DFT results

DFT (PBEsol) predicts that tetragonal perovskite lead titanium oxide (remark: without LO-TO splitting) has a highest phonon wavenumber at q = 0 (without LO–TO splitting) of 659 cm^-1. In the lab, it shows a highest zone-centre phonon of 626.8 cm⁻¹ (tetragonal perovskite, ceramic, 300 K, unpolarised Raman).
PET-OMat-S (machine-learned potential) predicts that Re₆SnGeC₂ [P4/mmm] (remark: without LO-TO splitting) has a highest phonon wavenumber at q = 0 (without LO–TO splitting) of 797 cm^-1.
DFT (PBE) predicts that Al₃P₂As [P3m1] (-2.4% uniaxial strain parallel to [0001]) (remark: without LO-TO splitting) has a highest phonon wavenumber at q = 0 (without LO–TO splitting) of 439 cm^-1.
PET-MAD-S 1.6 (machine-learned potential) gives lead zirconium oxide [P4mm] (biaxially strained by +2% in the (001) plane, cell otherwise fixed) (remark: without LO-TO splitting) a highest phonon wavenumber at q = 0 (without LO–TO splitting) of 529 cm^-1.
DFT-LDA gives thallium thiogallate [I4/mcm] (remark: without LO-TO splitting) a highest phonon wavenumber at q = 0 (without LO–TO splitting) of 390 cm^-1.
EAM (force field) predicts that Zr₃Ag [Pm3̄m] (-1.5% isotropic strain within the (001) plane) (remark: without LO-TO splitting) has a highest phonon wavenumber at q = 0 (without LO–TO splitting) of 203 cm^-1.
DFT (PBEsol) predicts that SrHfSb₂Se₂ [P4mm] (remark: without LO-TO splitting) has a highest phonon wavenumber at q = 0 (without LO–TO splitting) of 175 cm^-1.
MACE-MPA-0 (machine-learned potential) gives NiAs-type nickel sulphide (+2% isotropic strain within the (0001) plane) (remark: without LO-TO splitting) a highest phonon wavenumber at q = 0 (without LO–TO splitting) of 258 cm^-1. As measured, unstrained NiS (R3m) has a highest zone-centre phonon of 370 cm⁻¹ (Raman).
PET-MAD-S 1.6 (machine-learned potential) predicts that SrMgS₂ [R3̄m] (remark: without LO-TO splitting) has a highest phonon wavenumber at q = 0 (without LO–TO splitting) of 287 cm^-1.
DFT (PBEsol) predicts that zirconium disulphide [Fm3̄m] (remark: without LO-TO splitting) has a highest phonon wavenumber at q = 0 (without LO–TO splitting) of 262 cm^-1. When ZrS2 (P-3m1) is measured, the highest zone-centre phonon is 335 cm⁻¹ (Raman at room temperature).
PET-OMAD-S (machine-learned potential) predicts that Al5InN6 [P31m] (+1.5% biaxial strain in the (0001) plane) (remark: without LO-TO splitting) has a highest phonon wavenumber at q = 0 (without LO–TO splitting) of 726 cm^-1.
MACE-MPA-0+D3(BJ) (machine-learned potential) gives Al₂NP [R3m] (remark: without LO-TO splitting) a highest phonon wavenumber at q = 0 (without LO–TO splitting) of 719 cm^-1.
DFT (PBE) predicts that PbSrHf₂O₆ [Pmm2] (remark: without LO-TO splitting) has a highest phonon wavenumber at q = 0 (without LO–TO splitting) of 734 cm^-1.
MACE-MPA-0 (machine-learned potential) gives Hf3Zr3C4 [P3m1] (remark: without LO-TO splitting) a highest phonon wavenumber at q = 0 (without LO–TO splitting) of 595 cm^-1.
DFT (PBEsol) gives cubic perovskite PbSnO3 [Pm-3m] (remark: without LO-TO splitting) a highest phonon wavenumber at q = 0 (without LO–TO splitting) of 677 cm^-1.
rev-vdW-DF2 predicts that YAl₂N₃ [Immm] (remark: without LO-TO splitting) has a highest phonon wavenumber at q = 0 (without LO–TO splitting) of 646 cm^-1.
DFT (PBE) gives Cu₃Bi [Fm3̄m] (remark: without LO-TO splitting) a highest phonon wavenumber at q = 0 (without LO–TO splitting) of 121 cm^-1.
PET-OMat-S (machine-learned potential) predicts that BaTiO3 [Amm2] (-1.5% uniaxial strain along [010]) (remark: without LO-TO splitting) has a highest phonon wavenumber at q = 0 (without LO–TO splitting) of 549 cm^-1. Experimentally, unstrained BaTiO3 (Amm2) has a highest zone-centre phonon of 532 cm⁻¹ (Raman scattering).
rigid-ion Morse (force field) gives MgZnO₂ [R3̄m] (-2% uniaxial strain parallel to [11̄00]) (remark: without LO-TO splitting) a highest phonon wavenumber at q = 0 (without LO–TO splitting) of 714 cm^-1.
DFT-LDA predicts that HfSnO₄ [Cmmm] (-1% uniaxial strain parallel to [010]) (remark: without LO-TO splitting) has a highest phonon wavenumber at q = 0 (without LO–TO splitting) of 792 cm^-1.
PET-OMAD-S+D3(BJ) (machine-learned potential) gives HgZnS₂ [P3m1] (+0.5% isotropic strain within the (101̄0) plane) (remark: without LO-TO splitting) a highest phonon wavenumber at q = 0 (without LO–TO splitting) of 337 cm^-1.
DFT (PBE) predicts that titanium(IV) oxide [R32] (remark: without LO-TO splitting) has a highest phonon wavenumber at q = 0 (without LO–TO splitting) of 916 cm^-1. In the lab, TiO2 (rutile, P42/mnm) shows a highest zone-centre phonon of 826 cm⁻¹ (single crystal, B2g mode).
SevenNet-l3i5 (machine-learned potential) predicts that Zn₂ZrGeO₆ [R3] (remark: without LO-TO splitting) has a highest phonon wavenumber at q = 0 (without LO–TO splitting) of 697 cm^-1.
DFT (PBEsol) gives SrPbPBr [Pmm2] (lattice fixed to that of BaPbPBr) (remark: without LO-TO splitting) a highest phonon wavenumber at q = 0 (without LO–TO splitting) of 260 cm^-1.